First-principles data

beta-Mg2Si / DFT (r2SCAN) / αV/3 at 300 K 13.8 ×10⁻⁶ K⁻¹ / mean αL (300–1000 K) 14.9 ×10⁻⁶ K⁻¹ / mean linear CTE at 300 K (full QHA) 14.5 ×10⁻⁶ K⁻¹ / thermodynamic Gruneisen parameter (300 K) 1.34 / thermal pressure coefficient γV at 300 K 2.3 MPa/K / zero-point lattice expansion ΔV/V 0.79 % of volume [measured: linear thermal expansion coefficient 14.8 10⁻⁶/K (CaF2 type), Grüneisen parameter 1.17 (polycrystal, 295 K, macroscopic value from thermal expansion and calorimetry)]
BaZnAsF [P4/nmm] / DFT (r2SCAN) / αV/3 at 300 K 16.3 ×10⁻⁶ K⁻¹ / mean αL (300–1000 K) 16.8 ×10⁻⁶ K⁻¹ / mean linear CTE at 300 K (full QHA) 17.7 ×10⁻⁶ K⁻¹ / thermodynamic Gruneisen parameter (300 K) 1.44 / thermal pressure coefficient γV at 300 K 2.6 MPa/K / zero-point lattice expansion ΔV/V 0.54 % of volume
Zr3O [No. 167] / DFT (r2SCAN) / αV/3 at 300 K 6.8 ×10⁻⁶ K⁻¹ / mean αL (300–1000 K) 7.6 ×10⁻⁶ K⁻¹ / mean linear CTE at 300 K (full QHA) 7.0 ×10⁻⁶ K⁻¹ / electronic contribution to the thermal expansion coefficient 0.1 ×10⁻⁶ K⁻¹ / thermodynamic Gruneisen parameter (300 K) 1.35 / thermal pressure coefficient γV at 300 K 2.8 MPa/K
L-Mg2NF / DFT (r2SCAN) / αV/3 at 300 K 10.7 ×10⁻⁶ K⁻¹ / mean αL (300–1000 K) 12.8 ×10⁻⁶ K⁻¹ / mean linear CTE at 300 K (full QHA) 11.2 ×10⁻⁶ K⁻¹ / thermodynamic Gruneisen parameter (300 K) 1.13 / thermal pressure coefficient γV at 300 K 3.3 MPa/K / zero-point lattice expansion ΔV/V 1.09 % of volume
Ti7NbN8 [No. 225] / DFT (r2SCAN) / αV/3 at 300 K 7.6 ×10⁻⁶ K⁻¹ / mean αL (300–1000 K) 9.2 ×10⁻⁶ K⁻¹ / mean linear CTE at 300 K (full QHA) 7.9 ×10⁻⁶ K⁻¹ / electronic contribution to the thermal expansion coefficient 0.1 ×10⁻⁶ K⁻¹ / thermodynamic Gruneisen parameter (300 K) 2.04 / thermal pressure coefficient γV at 300 K 6.6 MPa/K
L10 MnPd / DFT (r2SCAN) / αV/3 at 300 K 12.6 ×10⁻⁶ K⁻¹ / mean αL (300–1000 K) 13.2 ×10⁻⁶ K⁻¹ / mean linear CTE at 300 K (full QHA) 13.6 ×10⁻⁶ K⁻¹ / electronic contribution to the thermal expansion coefficient 0.1 ×10⁻⁶ K⁻¹ / thermodynamic Gruneisen parameter (300 K) 1.96 / thermal pressure coefficient γV at 300 K 5.2 MPa/K
α-ZnP2O6 [C2/c] / DFT (r2SCAN) / αV/3 at 300 K 7.3 ×10⁻⁶ K⁻¹ / mean αL (300–1000 K) 8.6 ×10⁻⁶ K⁻¹ / mean linear CTE at 300 K (full QHA) 8.1 ×10⁻⁶ K⁻¹ / thermodynamic Gruneisen parameter (300 K) 0.76 / thermal pressure coefficient γV at 300 K 1.8 MPa/K / zero-point lattice expansion ΔV/V 0.74 % of volume [measured: ZnP2O6 (amorphous): linear thermal expansion coefficient 6.8 10⁻⁶/K (298 K)]
L21 NdAg2In / DFT (r2SCAN) / αV/3 at 300 K 18.1 ×10⁻⁶ K⁻¹ / mean linear CTE at 300 K (full QHA) 21.0 ×10⁻⁶ K⁻¹ / electronic contribution to the thermal expansion coefficient 0.1 ×10⁻⁶ K⁻¹ / thermodynamic Gruneisen parameter (300 K) 2.28 / thermal pressure coefficient γV at 300 K 4.2 MPa/K / zero-point lattice expansion ΔV/V 0.34 % of volume
bcc Cr / DFT (r2SCAN) / αV/3 at 300 K 12.2 ×10⁻⁶ K⁻¹ / mean αL (300–1000 K) 13.1 ×10⁻⁶ K⁻¹ / mean linear CTE at 300 K (full QHA) 12.9 ×10⁻⁶ K⁻¹ / electronic contribution to the thermal expansion coefficient -0.1 ×10⁻⁶ K⁻¹ / thermodynamic Gruneisen parameter (300 K) 1.31 / thermal pressure coefficient γV at 300 K 3.7 MPa/K [measured: linear thermal expansion coefficient 6 10⁻⁶/K (bcc), Grüneisen parameter 1.19]
orthorhombic Bi2SiO5 [No. 36] / DFT (r2SCAN) / αV/3 at 300 K 5.9 ×10⁻⁶ K⁻¹ / mean αL (300–1000 K) 6.9 ×10⁻⁶ K⁻¹ / mean linear CTE at 300 K (full QHA) 6.3 ×10⁻⁶ K⁻¹ / thermodynamic Gruneisen parameter (300 K) 0.57 / thermal pressure coefficient γV at 300 K 1.3 MPa/K / zero-point lattice expansion ΔV/V 0.52 % of volume
La3CoAlS7 [No. 173] / DFT (r2SCAN) / αV/3 at 300 K 9.7 ×10⁻⁶ K⁻¹ / mean αL (300–1000 K) 10.2 ×10⁻⁶ K⁻¹ / mean linear CTE at 300 K (full QHA) 10.1 ×10⁻⁶ K⁻¹ / thermodynamic Gruneisen parameter (300 K) 0.99 / thermal pressure coefficient γV at 300 K 1.6 MPa/K / zero-point lattice expansion ΔV/V 0.43 % of volume
MnP-type PdGe [Pnma] / DFT (r2SCAN) / αV/3 at 300 K 12.4 ×10⁻⁶ K⁻¹ / mean linear CTE at 300 K (full QHA) 13.4 ×10⁻⁶ K⁻¹ / electronic contribution to the thermal expansion coefficient 0.1 ×10⁻⁶ K⁻¹ / thermodynamic Gruneisen parameter (300 K) 2.00 / thermal pressure coefficient γV at 300 K 4.9 MPa/K / zero-point lattice expansion ΔV/V 0.41 % of volume
Cu2BeGeS4 [No. 121] / DFT (r2SCAN) / αV/3 at 300 K 9.6 ×10⁻⁶ K⁻¹ / mean αL (300–1000 K) 11.0 ×10⁻⁶ K⁻¹ / mean linear CTE at 300 K (full QHA) 10.0 ×10⁻⁶ K⁻¹ / thermodynamic Gruneisen parameter (300 K) 1.19 / thermal pressure coefficient γV at 300 K 2.5 MPa/K / zero-point lattice expansion ΔV/V 0.75 % of volume
2H-NbSe2 / r²SCAN+rVV10 / αV/3 at 300 K 8.8 ×10⁻⁶ K⁻¹ / mean αL (300–1000 K) 8.9 ×10⁻⁶ K⁻¹ / mean linear CTE at 300 K (full QHA) 9.4 ×10⁻⁶ K⁻¹ / electronic contribution to the thermal expansion coefficient -0.3 ×10⁻⁶ K⁻¹ / thermodynamic Gruneisen parameter (300 K) 0.53 / thermal pressure coefficient γV at 300 K 0.92 MPa/K
Zn4BeS5 [No. 119] / DFT (r2SCAN) / αV/3 at 300 K 7.2 ×10⁻⁶ K⁻¹ / mean αL (300–1000 K) 8.3 ×10⁻⁶ K⁻¹ / mean linear CTE at 300 K (full QHA) 7.4 ×10⁻⁶ K⁻¹ / thermodynamic Gruneisen parameter (300 K) 0.88 / thermal pressure coefficient γV at 300 K 1.7 MPa/K / zero-point lattice expansion ΔV/V 0.63 % of volume
AlB2-type TaB2 / DFT (r2SCAN) / αV/3 at 300 K 7.1 ×10⁻⁶ K⁻¹ / mean αL (300–1000 K) 8.8 ×10⁻⁶ K⁻¹ / mean linear CTE at 300 K (full QHA) 7.5 ×10⁻⁶ K⁻¹ / electronic contribution to the thermal expansion coefficient 0.1 ×10⁻⁶ K⁻¹ / thermodynamic Gruneisen parameter (300 K) 2.14 / thermal pressure coefficient γV at 300 K 6.5 MPa/K [measured: linear thermal expansion coefficient 8.2 10⁻⁶/K (300 to 1300 K)]
γ-Nb4N3 [I4/mmm] / DFT (r2SCAN) / αV/3 at 300 K 7.0 ×10⁻⁶ K⁻¹ / mean αL (300–1000 K) 8.1 ×10⁻⁶ K⁻¹ / mean linear CTE at 300 K (full QHA) 7.3 ×10⁻⁶ K⁻¹ / electronic contribution to the thermal expansion coefficient 0.1 ×10⁻⁶ K⁻¹ / thermodynamic Gruneisen parameter (300 K) 2.19 / thermal pressure coefficient γV at 300 K 6.1 MPa/K
CuGeSiP3 [Cm] / DFT (r2SCAN) / αV/3 at 300 K 6.2 ×10⁻⁶ K⁻¹ / mean αL (300–1000 K) 7.2 ×10⁻⁶ K⁻¹ / mean linear CTE at 300 K (full QHA) 6.3 ×10⁻⁶ K⁻¹ / thermodynamic Gruneisen parameter (300 K) 0.92 / thermal pressure coefficient γV at 300 K 1.8 MPa/K / zero-point lattice expansion ΔV/V 0.56 % of volume
bulk Janus 3R-MoSeS / r²SCAN+rVV10 / αV/3 at 300 K 7.7 ×10⁻⁶ K⁻¹ / mean αL (300–1000 K) 8.2 ×10⁻⁶ K⁻¹ / mean linear CTE at 300 K (full QHA) 8.1 ×10⁻⁶ K⁻¹ / thermodynamic Gruneisen parameter (300 K) 0.46 / thermal pressure coefficient γV at 300 K 0.87 MPa/K / zero-point lattice expansion ΔV/V 0.35 % of volume
Ti4O5 [No. 87] / r²SCAN+U / αV/3 at 300 K 7.0 ×10⁻⁶ K⁻¹ / mean αL (300–1000 K) 8.7 ×10⁻⁶ K⁻¹ / mean linear CTE at 300 K (full QHA) 7.2 ×10⁻⁶ K⁻¹ / thermodynamic Gruneisen parameter (300 K) 1.20 / thermal pressure coefficient γV at 300 K 3.6 MPa/K / zero-point lattice expansion ΔV/V 0.82 % of volume
B2 RuAl [Pm-3m] / DFT (r2SCAN) / αV/3 at 300 K 7.9 ×10⁻⁶ K⁻¹ / mean αL (300–1000 K) 8.7 ×10⁻⁶ K⁻¹ / mean linear CTE at 300 K (full QHA) 8.2 ×10⁻⁶ K⁻¹ / electronic contribution to the thermal expansion coefficient 0.1 ×10⁻⁶ K⁻¹ / thermodynamic Gruneisen parameter (300 K) 1.81 / thermal pressure coefficient γV at 300 K 5.1 MPa/K
MnPtF6 [No. 148] / r²SCAN+U / αV/3 at 300 K 18.4 ×10⁻⁶ K⁻¹ / mean linear CTE at 300 K (full QHA) 21.0 ×10⁻⁶ K⁻¹ / thermodynamic Gruneisen parameter (300 K) 0.49 / thermal pressure coefficient γV at 300 K 1.2 MPa/K / zero-point lattice expansion ΔV/V 1.16 % of volume / V(300 K) 13.53 Å3/atom [measured: volume 13.30 Å³/atom (diffraction)]
defect spinel Zn2Ti3O8 / DFT (r2SCAN) / αV/3 at 300 K 5.7 ×10⁻⁶ K⁻¹ / mean αL (300–1000 K) 7.2 ×10⁻⁶ K⁻¹ / mean linear CTE at 300 K (full QHA) 5.8 ×10⁻⁶ K⁻¹ / thermodynamic Gruneisen parameter (300 K) 0.87 / thermal pressure coefficient γV at 300 K 2.4 MPa/K / zero-point lattice expansion ΔV/V 0.72 % of volume
D022 TiAl3 [I4/mmm] / DFT (r2SCAN) / αV/3 at 300 K 10.3 ×10⁻⁶ K⁻¹ / mean αL (300–1000 K) 11.4 ×10⁻⁶ K⁻¹ / mean linear CTE at 300 K (full QHA) 10.7 ×10⁻⁶ K⁻¹ / electronic contribution to the thermal expansion coefficient 0.1 ×10⁻⁶ K⁻¹ / thermodynamic Gruneisen parameter (300 K) 1.50 / thermal pressure coefficient γV at 300 K 3.5 MPa/K [measured: linear thermal expansion coefficient 13.5 10⁻⁶/K]